DFT results

r2SCAN0 run on silver mercury bromide (Ag2HgBr4) [I-42m] finished: calculated largest gap near EF = 3.259 eV, calculated energy gap between occupied and unoccupied states = 3.259 eV
r2SCAN+D4 run on Ga10Al6PSe13S2 [P3m1], far pair (remark: doubtful: the run may have ended in a false, metastable or unconverged electronic or spin state) finished: calculated largest gap near EF = 0.502 eV, calculated energy gap between occupied and unoccupied states = 0.000 eV
r2SCAN meta-GGA run on lithium osmium chloride (LiOsCl6) [C2/m], neutral Li-on-Os antisite defect, 32 atoms per supercell finished: calculated largest gap near EF = 0.777 eV, calculated energy gap between occupied and unoccupied states = 0.777 eV
r2SCAN meta-GGA run on barium titanium nitride (BaTiN2) [P4/nmm], neutral N-site vacancy (4-fold site), 32 atoms per supercell finished: calculated largest gap near EF = 0.347 eV, calculated energy gap between occupied and unoccupied states = 0.000 eV
PBE0 run on GeSiN2O [Cc] finished: calculated largest gap near EF = 6.306 eV, calculated energy gap between occupied and unoccupied states = 6.306 eV
HSE06 hybrid DFT run on silver manganese tin sulfide (Ag2MnSnS4) [I-4], Sn-site Sb, substituted fraction x = 1/4 finished: calculated largest gap near EF = 0.479 eV, calculated energy gap between occupied and unoccupied states = 0.399 eV, M_tot per cell = 1 Bohr magnetons, largest on-site spin moment = 4.426 Bohr magnetons; vs observed: undoped Ag2MnSnS4 (monoclinic): band gap 2.0 eV
rev-vdW-DF2 run on SrGa2Te4 [Cccm] finished: calculated largest gap near EF = 0.434 eV, calculated energy gap between occupied and unoccupied states = 0.434 eV; vs observed: SrGa2Te4 (I4/mcm): band gap 0.93 eV (powder, 295 K, diffuse reflectance)
HSE06 hybrid DFT run on Sr2CaNAs [Imma], As-site S, substituted fraction x = 1/6 finished: calculated largest gap near EF = 0.994 eV, calculated energy gap between occupied and unoccupied states = 0.000 eV
HSE06 hybrid DFT run on In6Ga2TeSe7, free-standing 2D crystal finished: calculated largest gap near EF = 2.291 eV, calculated energy gap between occupied and unoccupied states = 2.291 eV
B3LYP run on Rb2AgAsS4 [P-1], S-site P (site 3 of 4), substituted fraction x = 1/16 finished: calculated largest gap near EF = 1.638 eV, calculated energy gap between occupied and unoccupied states = 1.638 eV, M_tot per cell = 1 Bohr magnetons, largest on-site spin moment = 0.281 Bohr magnetons
HSE06 hybrid DFT run on calcium tin oxide (Ca6SnO8) [Fm-3m], O-site S (6-fold site), substituted fraction x = 1/16 finished: calculated largest gap near EF = 4.395 eV, calculated energy gap between occupied and unoccupied states = 4.395 eV
r2SCAN meta-GGA run on MnCr2SnO6 [R3], Fe substituting for Cr (site 2 of 2), 1 in 8 finished: calculated largest gap near EF = 0.807 eV, calculated energy gap between occupied and unoccupied states = 0.621 eV
HSE06 hybrid DFT run on Cd6SeTe5 [P1], neutral Te-site vacancy (site 4 of 5), 24 atoms per supercell finished: calculated largest gap near EF = 1.513 eV, calculated energy gap between occupied and unoccupied states = 1.513 eV
DD-PBE0 run on double perovskite Sr2AlTaO6 [Fm-3m] finished: calculated largest gap near EF = 5.669 eV, calculated energy gap between occupied and unoccupied states = 5.669 eV
DD-PBE0 run on InGa3P2Sb2 [C2] finished: calculated largest gap near EF = 0.731 eV, calculated energy gap between occupied and unoccupied states = 0.731 eV
HISS run on InGaAl3P5 [P1], neutral Al vacancy (site 2 of 3), 40-atom cell finished: calculated largest gap near EF = 1.035 eV, M_tot per cell = 3 Bohr magnetons, largest on-site spin moment = 0.428 Bohr magnetons